First-principles data

Gd3RuIr in P63/m / PBE+U / largest atomic spin magnetic moment: 6.980 μB
LiSr2CoN2 in P42/mnm, FM state / DFT (LDA) / largest atomic spin magnetic moment: 1.453 μB
YReFe11 in Imm2 / DFT-PBE / largest atomic spin magnetic moment: 2.490 μB
CrBr2 in C2/m, 6 GPa / PBEsol0 (remark: not the ground state) / largest atomic spin magnetic moment: 3.777 μB
CdCl2-type NiCl2, (0001)-plane biaxial strain: +2% / DFT-HSE06 / largest atomic spin magnetic moment: 1.646 μB [observed: unstrained NiCl2 (R-3m): ordered moment 2.11 μB (for Ni)]
MgMnO2 in P3m1 / DFT-PBEsol (remark: not the ground state) / largest atomic spin magnetic moment: 4.201 μB / shear modulus (VRH average): 28.70 GPa / VRH-averaged elastic modulus E: 79.94 GPa / C11: 163.8 GPa / C12: 108.3 GPa / C13: 106.8 GPa
Cs4MnNi3F12 in R-3m / DFT-r2SCAN / largest atomic spin magnetic moment: 4.642 μB
Na2CrV2O8 in Pba2 / PBE+U / largest atomic spin magnetic moment: 2.040 μB
CuMnO2 in P-1, 2.5 GPa / LAK / largest atomic spin magnetic moment: 3.669 μB [observed: CuMnO2 (triclinic low-temperature crednerite (C-1 setting), P-1) at ambient pressure: ordered moment 3.03 μB (for Mn, 4 K, neutron powder diffraction)]
MnO in I-4m2, (001)-plane biaxial strain: +0.75% / DFT (LDA) / largest atomic spin magnetic moment: 3.321 μB / energy relative to the unstrained structure: 0.523 meV atom⁻¹ / average in-plane normal stress (+ tensile, − compressive): 1.020 GPa [observed: unstrained MnO (rock-salt, Fm-3m): ordered moment 4.7 μB (for Mn)]
CaCoMnO4 in Pnma / PBE+U / largest atomic spin magnetic moment: 3.810 μB
Ca2SnVO6 in P4/mmm / DFT-HSE06 (remark: doubtful) / largest atomic spin magnetic moment: 0.771 μB